CdCsBr3 in Imma, gap: HSE06, wavelength: 589, thickness: 500 by an independent-particle absorption spectrum (r²SCAN+rVV10, shifted to HSE06's gap) => calculated energy of the absorption threshold above the fundamental gap 0.43 eV, refractive index at a wavelength of 589 nm 2.04, birefringence value (Δn) at λ = 589 nm 0.000 [measured: CdCsBr3 (P63/mmc): refractive index = 1.76 (at 1000 nm, quoted in a review table)]
Tl4CsF5 in I-4 by DFT (PBE) => cell volume per atom 26 Å^3/atom
germanane (GeH) in P6_3mc by r2SCAN meta-GGA => density ρ 3.31 g/cc, decomposition energy (negative if stable) 98 meV/atom, E_coh per atom 3.01 eV atom⁻¹
PdRhNiMn5 in Immm by r2SCAN meta-GGA => magnetization M 1.7 Bohr magnetons per atom
HfCdLi2S4 in Pmn2_1 by HSE06 hybrid DFT => calculated VBM–CBM gap 3.9 eV
CrAlMgO4 spinel in Imma, double counting: following, kelvin: 600 by PBEsol+DMFT at 600 K, paramagnetic => paramagnetic bandgap E_g calculated with DMFT 2.9 eV, DMFT long-time local moment along one axis in the paramagnetic state, maximum over sites 2.9 μ_B, maximum instantaneous local moment along a single axis (DMFT) 3.07 μ_B
BeCa2Si2 in Cmcm by r2SCAN meta-GGA => ΔE_f -0.5 eV atom⁻¹
Ti3NiB2 in Amm2 by DFT (PBE) => cell volume per atom 12 Å^3/atom